Computed values

At the PET-MAD-S 1.6+D3(BJ) (machine-learned potential) level, bismuth bromide (BiBr3) (C2/m) shows a mean atomic volume of 35.2 Å³/atom. Experiment gives it a volume of 36.37 Å³/atom (diffraction).
At the MACE-MPA-0 (machine-learned potential) level, FeNiB2 (Pmn21) (remark: doubtful: it relaxed to a cell whose proportions differ from the given one's by over 8%) shows a mean atomic volume of 7.9 Å³/atom.
According to PBE+D3(BJ), tetragonal LaOBiS2 has a mean atomic volume of 22.5 Å³/atom.
At the PBE level, rhombohedral barium titanate (R3m) shows a mean atomic volume of 13.5 Å³/atom. In the lab, BaTiO3 (R3m) shows a volume of 12.83 Å³/atom (diffraction).
According to MACE-MPA-0 (machine-learned potential), aragonite-type strontium carbonate has a mean atomic volume of 13.5 Å³/atom. In experiments on SrCO3 (Pnma), the volume is 12.76 Å³/atom (diffraction).
According to r2SCAN, Zr5AlSn3 (P63/mcm) has a mean atomic volume of 21.5 Å³/atom. Measurements on it find a volume of 21.16 Å³/atom (diffraction).
According to r2SCAN+D3(BJ), KYS2 (R-3m) has a mean atomic volume of 25.4 Å³/atom. As measured, it has a volume of 25.54 Å³/atom (293 K, diffraction).
According to PBEsol+D3, Ge3Sn2SiN8 (Pm) has a mean atomic volume of 13.4 Å³/atom.
At the EAM (force field) level, Al2Cu (Immm) (remark: doubtful: it relaxed to a cell whose proportions differ from the given one's by over 8%) shows a mean atomic volume of 13.7 Å³/atom. When Al2Cu (I4/mcm) is measured, the volume is 14.96 Å³/atom (diffraction).
At the PBEsol level, C49-titanium disilicide shows a mean atomic volume of 14.0 Å³/atom. In the lab, TiSi2 (Fddd) shows a volume of 14.14 Å³/atom (diffraction).
According to PBEsol, Si3Ge2Sn (P3m1) has a mean atomic volume of 23.2 Å³/atom.
According to PBEsol, Ag4LiZn3 (Im-3m) has a mean atomic volume of 15.0 Å³/atom.
At the CHGNet 0.3.0 (machine-learned potential) level, ordered Mg0.5Zn0.5O (P4/mmm) shows a mean atomic volume of 9.9 Å³/atom.
According to LDA, ordered Sr2Zr0.5Ti0.5MnO6 (I4/mmm) (remark: not the ground state) has a mean atomic volume of 11.6 Å³/atom.
At the PBE level, MnFeCoSi (F-43m) shows a mean atomic volume of 11.0 Å³/atom.
According to PBE, NiZnInSb (P3m1) has a mean atomic volume of 19.7 Å³/atom.
According to MACE-MPA-0 (machine-learned potential), ordered LiTa0.5Nb0.5O3 (Amm2) has a mean atomic volume of 14.7 Å³/atom.
At the PBEsol level, B2 ruthenium aluminide shows a mean atomic volume of 13.2 Å³/atom. Experiment gives it a volume of 13.39 Å³/atom (diffraction).
At the GFN1-xTB (tight binding) level, zinc blende indium arsenide shows a mean atomic volume of 28.2 Å³/atom. Experiment gives it a volume of 27.79 Å³/atom (diffraction).
According to PBEsol, ordered Hf0.5Ti0.5VO4 (P1) has a mean atomic volume of 10.6 Å³/atom.
At the PBE level, PdSn4 (Ccce) shows a mean atomic volume of 25.0 Å³/atom. When it is measured, the volume is 23.55 Å³/atom (diffraction).
According to PBE, CdSnPBi (R3m) has a mean atomic volume of 32.5 Å³/atom.
At the PET-MAD-S 1.6 (machine-learned potential) level, body-centered cubic tin shows a mean atomic volume of 26.6 Å³/atom. In the lab, Sn (I41/amd) shows a volume of 27.06 Å³/atom (298 K, diffraction).
At the r2SCAN level, HgSbAsO6 (P312) shows a mean atomic volume of 12.4 Å³/atom.